| formula | space group | case | method | remark | result | experiment |
|---|---|---|---|---|---|---|
| Cu2CN2 | I4/mmm | - | GGA-PBEsol | doubtful: the gap is so narrow that the bands may be inverted | hole mass (harmonic mean over directions) 0.816 m_e | - |
| SiZr5N6 | C2/m | - | DFT-LDA | - | density of states within about 0.4 eV of the Fermi level 0.278 states/eV per atom | - |
| ordered Mn2Ga0.5Al0.5C2 | #12 | - | WC | not the ground state | net magnetic moment 0.90 μB per atom | - |
| AlGaInP3 | #156 | at the lattice parameters of InGaAlAs3 | PET-OMat-S (machine-learned potential) | - | bulk modulus 38 GPa | - |
| InGa3N2AsP | Cm | - | GGA-PBE | - | volume 17.5 Å³ per atom | - |
| NiFe3O4 | #47 | - | PET-OMat-S (machine-learned potential) | - | bulk modulus 144 GPa | - |
| FeHfGe | #189 | biaxially strained by -1% in the (10-10) plane | GGA-PBEsol | - | lattice constant c 3.648 Å; density 11.69 g/cm³; mean distance to the nearest neighbour 2.499 Å; shortest distance from Fe to its first shell of neighbours 2.381 Å; longest distance from Fe to its first shell of neighbours 2.972 Å; strain normal to the (10-10) plane 0.927 % | unstrained FeHfGe (P-62m): c = 3.733 Å (Guinier powder X-ray diffraction) |
| Ir3Co7 | #156 | - | GGA-PBE | - | density of states within about 0.2 eV of the Fermi level 1.180 states/eV per atom; spin polarisation near the Fermi level -13.43 %; largest spin moment on one atom 1.755 μB | - |
| TlCuO2 | #166 | - | rVV10+U | - | mean Fermi velocity 2.029 10⁵ m/s | - |
| Mg3Zn5O8 | P3m1 | P3m1 order with 38% unlike pairs | rSCAN | doubtful: it includes the strain energy of another functional's geometry | formation energy -2.15 eV per atom | - |
| ordered Sn0.5Si0.5O2 | #65 | - | GGA-PBEsol | - | lowest optical phonon at the zone centre (negative if imaginary) 134.1 cm⁻¹ | - |
| AgCo | #123 | at the lattice parameters of CoPt | SCAN | - | density of states within about 0.2 eV of the Fermi level 0.397 states/eV per atom; spin polarisation near the Fermi level -42.51 %; largest spin moment on one atom 1.954 μB | - |
| PtNi3Ge2Si2 | Pm | - | PET-OMat-S (machine-learned potential) | - | bulk modulus 149 GPa | - |
| low quartz (SiO2) | - | - | Tersoff (force field) | - | energy relative to the Cmcm structure -80.14 meV/atom | - |
| ScCuO2 | #123 | - | PBE+D3(BJ) | - | density 5.601 g/cm³; mean distance to the nearest neighbour 2.037 Å; lattice constant a 3.842 Å; lattice constant c 2.821 Å; mean distance from the Sc site to its 4 nearest neighbours 2.383 Å | - |
| MgZnO2 | C2 | - | GLLB-SC | - | calculated band gap 4.22 eV | Mg0.5Zn0.5O (alloy): band gap 4.5 eV (film, metastable solid solution) |